Computed values

compound	symmetry	system	theory	remark	result	experiment
TaWMoS6	Cm	-	mBEEF	doubtful: it includes the strain energy of another functional's geometry	ΔHf -0.87 eV atom⁻¹	-
molysite (FeCl₃)	No. 148	-	TASK	not the ground state	maximum spin magnetic moment on a single atom 4.131 Bohr magnetons	ordered moment = 4.3 μB (for Fe, 4.2 K, neutron diffraction)
MgSiO₃ post-perovskite	No. 63	-	DFT (PBEsol)	-	elastic-constant Debye temperature TD 899.3 K	MgSiO3 (enstatite, Pbca): Debye temperature = 734 K (298 K, from elastic constants)
Pb2Bi2S5	P3m1	P3m1 order with 36% unlike pairs	hybrid DFT (HSE06)	doubtful: it includes the strain energy of another functional's geometry	energy relative to the P-3m1 ordering with 29% unlike pairs 23.99 meV/atom	-